Calculated properties

Formula & Space group & Case & Method & Remark & Result & lab value \\
\hline
tausonite (STO) & - & (001) in-plane biaxial strain of +1% & GW (G₀W₀@PBE) & - & theoretical minimum direct band gap 3.511 eV & unstrained SrTiO3 (cubic perovskite, Pm-3m): smallest direct gap 3.75 eV \\
NiAs-type molybdenum mononitride & - & (0001) in-plane biaxial strain of +4.5% & DFT-LDA & - & density of states N(E) averaged over approximately E$_{F}$ ± 0.2 eV 0.522 states/eV per atom; average v$_{F}$ 6.137 10⁵ m/s & - \\
MnEuO$_{2}$ & R-3m & (0001) in-plane biaxial strain of +2% & GGA-PBE & not the ground state & out-of-plane strain ε$_{⊥}$ for the (0001) orientation -1.725 % & - \\
MoFeSi$_{2}$ & P2$_{1}$ & (001) in-plane biaxial strain of -1% & GGA-PBEsol & - & density of states N(E) averaged over approximately E$_{F}$ ± 0.2 eV 0.765 states/eV per atom; highest spin magnetic moment among all atomic sites 0.000 Bohr magnetons; strain-induced change in total energy 2.579 meV/atom; mean in-plane stress σ$_{∥}$ (positive = tensile) -3.131 GPa & - \\
NiPdSi & P3m1 & +1% uniaxial deformation along [1-100] & r²SCAN & doubtful: it relaxed to a cell whose proportions differ from the given one's by over 8% & volume per atom 13.2 Å^3/atom & - \\
Sc$_{2}$YN$_{3}$ & I4/mmm & - & PET-MAD-S 1.6 (machine-learned potential) & without LO-TO splitting & highest optical phonon frequency at Γ 585 cm-1 & - \\
Hf2ZrVO8 & Cmmm & - & r2SCAN+rVV10 & - & net spin moment 0.08 μB per atom & - \\
HfZr2Ti2N5 & R-3m & - & GGA-PBEsol & - & E$_{f}$ -1.93 eV/atom & - \\
CrV$_{2}$Ag$_{3}$O$_{6}$ & C2/m & - & PBE+U & - & a-axis lattice constant 12.68 Å; unit cell dimension b 3.064 Å; unit-cell parameter c 9.440 Å; angle between the a and c axes of the conventional cell 122.9 ° & - \\
In$_{2}$O$_{3}$ (indium(III) oxide) & C2/m & (100) in-plane biaxial strain of +2% & r²SCAN & doubtful & hole effective mass (harmonic mean over directions) 2.155 m0 & - \\
InTi$_{3}$ & P6$_{3}$/mmc & cell parameters taken from Ti$_{3}$Al & SevenNet-l3i5 (machine-learned potential) & without LO-TO splitting & highest optical phonon frequency at Γ 262 cm-1 & - \\
baddeleyite-type hafnia & - & - & GGA-PBE & - & volume per atom 11.6 Å^3/atom & volume 11.53 Å³/atom (diffraction) \\
Si (silicon) & Pm-3m & - & revPBE & - & density of states N(E) averaged over approximately E$_{F}$ ± 0.2 eV 0.435 states/eV per atom; average v$_{F}$ 13.22 10⁵ m/s & - \\
Ni$_{4}$N (tetranickel nitride) & P-43m & - & PET-OMat-S (machine-learned potential) & - & lowest optical phonon frequency at Γ (imaginary shown as negative) 105.7 cm-1 & - \\
L11 CuNi & - & - & LAK & doubtful & density of states N(E) averaged over approximately E$_{F}$ ± 0.2 eV 0.712 states/eV per atom; spin polarization P close to the Fermi level -58.34 %; highest spin magnetic moment among all atomic sites 0.612 Bohr magnetons & - \\
Zr3Te2S & R32 & +0.8% biaxial strain in the (0001) plane & PET-OMat-S (machine-learned potential) & - & strain-induced change in total energy 1.363 meV/atom; mean in-plane stress σ$_{∥}$ (positive = tensile) 1.188 GPa & - \\
Si$_{3}$H & P-3m1 & (0001) in-plane biaxial strain of +1% & rev-vdW-DF2 & - & theoretical minimum direct band gap 1.211 eV & - \\
Ti2N2O & Cmc21 & - & GGA-PBE & - & bulk elastic modulus 101 GPa & - \\
TaHfGe$_{2}$Si$_{2}$ & C2 & - & vdW-DF-cx & - & E$_{f}$ -0.43 eV/atom & - \\
MoPtSeTe$_{3}$ & - & 2D sheet & r²SCAN & doubtful & vacuum work function 4.32 eV & - \\
AlScYN$_{3}$ & P3m1 & - & r²SCAN & - & effective mass of electrons 0.32 m0 & - \\
FeCo6Pt & P4/mmm & -0.75% biaxial strain in the (110) plane & GGA-PBEsol & - & volume per atom 11.2 Å^3/atom & - \\
OsRb$_{2}$Cl$_{3}$Br$_{3}$ & Fmm2 & cell parameters taken from K$_{2}$OsCl$_{3}$Br$_{3}$ & r²SCAN & - & net spin moment 0.22 μB per atom & - \\
ordered Sn$_{1.5}$Ge$_{0.5}$C & Imm2 & - & GGA-PBEsol & - & volume per atom 19.3 Å^3/atom & - \\